As measured, Ga2MgS4 (C2/c) has a volume of 20.81 Å³/atom (diffraction). Ga2MgS4 (space group P-3m1, trigonal) was studied in r2SCAN+rVV10, where its V/N equals 20.6 Å³ per atom.

GeLi3N2Sr (space group P21/m, monoclinic) was studied in r2SCAN+rVV10, where its V/N equals 13.0 Å³ per atom.

Within r2SCAN+rVV10, KBr2Cl (space group P4/nmm) is found to have a V/N of 34.8 Å³ per atom.

AcO6RbSn2 (space group Cm, monoclinic) was studied in r2SCAN, where its V/N equals 13.8 Å³ per atom.

Within r2SCAN, S4SbSn2Tl (space group Cm, monoclinic) is found to have a V/N of 27.2 Å³ per atom.

RaPb3 (space group P63/mmc) was studied in PBEsol, where its V/N equals 34.6 Å³ per atom.

AsIrRb (space group P4/nmm, tetragonal) was studied in r2SCAN, where its V/N equals 31.0 Å³ per atom.

Within r2SCAN+D4, HgAlF4 (space group P-1) is found to have a V/N of 14.4 Å³ per atom.

AsLiSc (space group Pnma, orthorhombic) was studied in r2SCAN, where its V/N equals 17.2 Å³ per atom.

Within r2SCAN, LiS2Sb (space group P21/m, monoclinic) is found to have a V/N of 23.6 Å³ per atom.

Ba2HO3Sc (space group P4/nmm, tetragonal) was studied in r2SCAN+rVV10, where its V/N equals 16.8 Å³ per atom.

ordered Sn0.5Ge0.5Se (space group Cm, monoclinic) was studied in rev-vdW-DF2, where its V/N equals 25.3 Å³ per atom.

In experiments on NaS (R-3m), the volume is 26.23 Å³/atom (diffraction). Within r2SCAN+rVV10, beta-NaS is found to have a V/N of 21.4 Å³ per atom.

HfRe2Si (space group Fm-3m) was studied in r2SCAN, where its V/N equals 15.2 Å³ per atom.

Within r2SCAN, KNi3S2Tl (space group R-3m, rhombohedral) is found to have a V/N of 21.3 Å³ per atom.

Within r2SCAN, Lu3Y7In6 (space group P-62m) is found to have a V/N of 28.8 Å³ per atom.

Fe3MnRh4 (space group R-3m, rhombohedral) was studied in r2SCAN, where its V/N equals 13.6 Å³ per atom.

Within HSE06, GaSiS (space group R-3m) is found to have a V/N of 23.0 Å³ per atom.

SrGa2AsH2 (space group C2) (no spin) was studied in r2SCAN, where its V/N equals 18.9 Å³ per atom.

HgLi2 (space group P6/mmm, hexagonal) was studied in r2SCAN, where its V/N equals 17.1 Å³ per atom.

Experiment gives SeSn (Fm-3m) a volume of 27.27 Å³/atom (diffraction). alpha-SeSn (space group Pnma, orthorhombic) was studied in r2SCAN+rVV10, where its V/N equals 26.9 Å³ per atom.

Within r2SCAN+rVV10, GaSb2Tb (space group C2221, orthorhombic) is found to have a V/N of 25.2 Å³ per atom.

Tl2GeF6 (space group P-3m1) was studied in r2SCAN+rVV10, where its V/N equals 15.3 Å³ per atom.

In the lab, CNb (Fm-3m) shows a volume of 11.16 Å³/atom (diffraction). Within PBEsol, rocksalt CNb is found to have a V/N of 11.0 Å³ per atom.

KPbPd (space group P21/m, monoclinic) was studied in r2SCAN, where its V/N equals 30.9 Å³ per atom.

In experiments on Cs3AlP2 (P21/c), the volume is 37.80 Å³/atom (diffraction). Cs3AlP2 (space group Ibam) was studied in r2SCAN+rVV10, where its V/N equals 34.7 Å³ per atom.

Au2Ga5Sr (space group P4mm, tetragonal) was studied in r2SCAN+rVV10, where its V/N equals 19.9 Å³ per atom.

CuNdOTe (space group P4/nmm, tetragonal) was studied in r2SCAN, where its V/N equals 19.8 Å³ per atom.

NaSeTl (space group P4/nmm, tetragonal) was studied in r2SCAN, where its V/N equals 28.0 Å³ per atom.

GeTeTh (space group P4/nmm, tetragonal) was studied in r2SCAN+rVV10, where its V/N equals 27.2 Å³ per atom.

Within r2SCAN, B2MgN2 (space group P63/mmc, hexagonal) is found to have a V/N of 7.2 Å³ per atom.

Within rev-vdW-DF2, Li2H(OH) (space group P4/nmm) is found to have a V/N of 10.7 Å³ per atom.